Simulation summary

rSCAN run on BiNi6V in #123 finished: theoretical band gap = 0.00 eV
r2SCANh run on CCaFNaO3 in #187 finished: theoretical band gap = 5.38 eV
DFT (PBEsol) run on HfIn2Li2Zn in #107 finished: theoretical band gap = 0.00 eV
hybrid DFT (HSE06) run on Ga4Al2BAs7 in R3m, on the lattice of Ga4Al2BP7 finished: theoretical band gap = 0.96 eV
rMS-RPBEl run on nickel germanide in #198 finished: theoretical band gap = 0.00 eV
HSE12 run on Cu2InSn4 in #166, -1% biaxial strain in the (11-20) plane finished: theoretical band gap = 0.00 eV
HISS+SOC run on BaSrCa2Ni4Si4 in I4mm finished: theoretical band gap = 0.00 eV
DFT (LDA) run on AsIn3S2Se4 in #8, on the lattice of Sb3AsS2Se4 finished: theoretical band gap = 0.34 eV
hybrid DFT (HSE06) run on Hg2Se4TeZn3 in #160, at 6 GPa finished: theoretical band gap = 0.78 eV
DFT (r2SCAN) run on ordered Mg0.4Zn0.6Te in #160 finished: theoretical band gap = 1.92 eV
DFT (PBEsol) run on scandium phosphate in #14 finished: theoretical band gap = 3.06 eV [experimental value: ScPO4 (I41/amd): band gap = 7.2 eV]
TASK run on CdCl6Rb2Sn in #148 finished: theoretical band gap = 3.26 eV